Calculated properties

Q: What does HSEsol give for CuGaCr2Se6 [R3]?
A: The computed band gap is 0.00 eV.

Task: estimate the DFT (PBEsol) result for LaInGa [P-6m2] (-0.75% biaxial strain in the (10-10) plane).
Answer: average volume per atom 25.4 Å3/atom

Q: What does DFT (PBEsol) give for ZnAg3 [P6_3/mmc]?
A: The computed band gap is 0.00 eV.

Task: estimate the RPBE result for CsGaRe2O6 [P4/mmm] (remark: doubtful: it includes the strain energy of another functional's geometry).
Answer: heat of formation -1.15 eV/atom

Task: estimate the DFT (PBE) result for BaAg2Ga [R-3m].
Answer: density of states within about 0.2 eV of the Fermi energy 0.554 states/eV per atom and average vF 5.630 10⁵ m/s

Task: estimate the DFT (PBE) result for BaAlGe [P-6m2] (+2.25% biaxial strain parallel to (0001)).
Answer: density of states within about 0.2 eV of the Fermi energy 0.563 states/eV per atom, average vF 4.682 10⁵ m/s, strain energy Es 9.311 meV per atom and ⟨σ∥⟩ (tension positive) 2.195 GPa

Q: What does DFT (r2SCAN) give for rhenium hexachloride [R-3] (under 2 GPa)?
A: The net magnetization is 0.14 μ_B/atom.

Q: What does DFT (r2SCAN) give for GeSi7C8 [R3m] (+0.8% biaxial strain in the (0001) plane)?
A: The direction-averaged hole mass mh (harmonic mean) is 0.606 m₀, the strain energy Es is 2.510 meV per atom and the ⟨σ∥⟩ (tension positive) is 4.695 GPa.

Q: What does DFT (PBEsol) give for BiP6 [C2/m] (uniaxial ε_[001] = +1.5%, ε⊥ = 0)?
A: The density of states within about 0.2 eV of the Fermi energy is 0.404 states/eV per atom, the strain energy Es is 0.701 meV per atom and the uniaxial normal stress (compression negative) is 0.894 GPa.

Q: What does DFT (PBEsol) give for zinc-blende ZnSe [F-43m] (+1% uniaxial strain along [111])?
A: The strain energy Es is 0.624 meV per atom and the uniaxial normal stress (compression negative) is 0.981 GPa.

Q: What does PET-OMat-S (machine-learned potential) give for NiIn3 [Pm-3m]?
A: The average volume per atom is 20.9 Å3/atom.

Q: What does WC give for a nanosheet of ordered Sn0.5Ge0.5S2 (+2% in-plane uniaxial strain perpendicular to the shortest lattice vector)?
A: The computed Eg (direct) is 1.249 eV.

Task: estimate the r2SCAN+D3(BJ) result for LaCu2 [P6/mmm].
Answer: density of states within about 0.2 eV of the Fermi energy 0.581 states/eV per atom and average vF 5.690 10⁵ m/s

Q: What does DFT (PBEsol) give for CdZnSSe [P3m1]?
A: The lowest optical-branch frequency at the BZ center (negative for an imaginary mode) is 44.82 cm⁻¹.

Q: What does PBE+D3 give for SnGe [Pmma]?
A: The computed band gap is 0.00 eV.

Task: estimate the DFT (PBEsol) result for ordered In0.6Ga0.4Sb [R3m].
Answer: density of states within about 0.2 eV of the Fermi energy 0.036 states/eV per atom

In experiments on SrTiO3 (Pm-3m), the volume is 11.85 Å³/atom (diffraction).
Task: estimate the PET-MAD-S 1.6 (machine-learned potential) result for cubic SrTiO3 [Pm-3m].
Answer: average volume per atom 11.9 Å3/atom

Q: What does r2SCAN+rVV10 give for CrWN2 [P-6m2] (-0.5% biaxial strain parallel to (0001))?
A: The density of states within about 0.2 eV of the Fermi energy is 0.641 states/eV per atom, the average vF is 2.289 10⁵ m/s, the spin polarisation in the vicinity of the Fermi level is 82.89 % and the largest atomic spin magnetic moment is 1.662 Bohr magnetons.

Experimentally, unstrained CsTe2O6 (R-3m) has a volume of 15.51 Å³/atom (110 K, diffraction).
Q: What does DFT (PBEsol) give for CsTe2O6 [R-3m] (+1% biaxial strain parallel to (11-20))?
A: The average volume per atom is 16.1 Å3/atom.

Q: What does PET-MAD-S 1.6 (machine-learned potential) give for YSc2InN4 [Cm]?
A: The average volume per atom is 12.5 Å3/atom.

Q: What does GFN1-xTB (tight binding) give for ordered InP0.5As0.5 [P3m1]?
A: The B0 is 60 GPa.

Task: estimate the DFT (PBEsol) result for SnSiO4 [Cmmm] (remark: without LO-TO splitting).
Answer: highest-frequency Γ mode without LO–TO splitting 826 cm⁻¹

Task: estimate the DFT (PBEsol) result for Cd2PtZn [P4/mmm].
Answer: density of states within about 0.2 eV of the Fermi energy 0.343 states/eV per atom and average vF 9.656 10⁵ m/s

Task: estimate the PET-OMat-S (machine-learned potential) result for Hf2NCl [P-6m2].
Answer: C44 49.22 GPa, isotropic Poisson ratio (VRH) 0.243, aggregate compressional wave velocity VP 4.479 km s⁻¹, aggregate shear-wave velocity VS 2.608 km s⁻¹ and θD^el 350.3 K

Q: What does DFT (PBE) give for germanium nitride [I-43d] (-1.5% biaxial strain parallel to (111))?
A: The CBM effective mass is 0.23 m₀.

Measurements on GaP (wurtzite, P63mc) find a band gap of 2.13 eV (nanostructure, 4 K).
Q: What does GW (G0W0@PBE) give for wurtzite gallium phosphide?
A: The computed Eg (direct) is 2.021 eV.

Q: What does DFT (PBEsol) give for TiTaNbN3 [Pmm2] (+2% axial strain in the [001] direction)?
A: The density of states within about 0.4 eV of the Fermi energy is 0.431 states/eV per atom, the strain energy Es is 5.768 meV per atom and the uniaxial normal stress (compression negative) is 9.358 GPa.

As measured, CdS (F-43m) has a highest zone-centre phonon of 246 cm⁻¹ (film, 4.1 nm, 100 K, in situ resonant Raman).
Task: estimate the MACE-MPA-0 (machine-learned potential) result for B1 cadmium sulfide (+1.5% biaxial strain parallel to (001)) (remark: without LO-TO splitting).
Answer: highest-frequency Γ mode without LO–TO splitting 152 cm⁻¹

Task: estimate the DFT (LDA) result for a nanosheet of ordered GeS0.5Se0.5 (isotropic in-plane strain of +4%).
Answer: EA 3.84 eV

Task: estimate the DFT (PBE) result for HfZr2CN2 [P3m1] (-1% biaxial strain parallel to (11-20)).
Answer: (11-20) out-of-plane strain 0.621 %

Task: estimate the DFT (PBEsol) result for TaSnS4 [Cmmm].
Answer: density of states within about 0.2 eV of the Fermi energy 0.278 states/eV per atom

Task: estimate the DFT (PBEsol) result for magnesium metagermanate [C2/m] (-1% biaxial strain parallel to (001)).
Answer: maximum distance from Mg to its first-shell neighbors 2.112 Å and (001) out-of-plane strain 0.446 %